Simulation summary

r2SCAN meta-GGA run on Sr₄N₂FCl (R3̄m, No. 166) finished: volume = 20.9 Å^3/atom
SevenNet-l3i5 (machine-learned potential) run on WPd₃Rh₅ (Imm2, No. 44) finished: volume = 14.8 Å^3/atom
r2SCAN+D3(BJ) run on C₃H₂₀N₄O₁₀ (Fmm2, No. 42), under an applied pressure of 1 GPa finished: volume = 7.5 Å^3/atom; vs experimental value: C3H20N4O10 (Fmm2) at ambient pressure: volume 8.10 Å³/atom (diffraction)
SCAN+rVV10 run on LiN₃ (R3̄m, No. 166) finished: volume = 10.5 Å^3/atom
r2SCAN meta-GGA run on Lu3CoO (R-3c) finished: volume = 17.9 Å^3/atom
DFT (PBEsol) run on calcite-type InBO₃, -1% uniaxial strain parallel to [11̄00] finished: volume = 10.4 Å^3/atom; vs experimental value: unstrained InBO3 (R-3c): volume 10.36 Å³/atom (296 K, diffraction)
r2SCAN meta-GGA run on CeGaO₃ (Pm3̄m, No. 221) finished: volume = 11.5 Å^3/atom
SevenNet-l3i5 (machine-learned potential) run on Au₂Mg₃ (R3̄m, No. 166) finished: volume = 20.2 Å^3/atom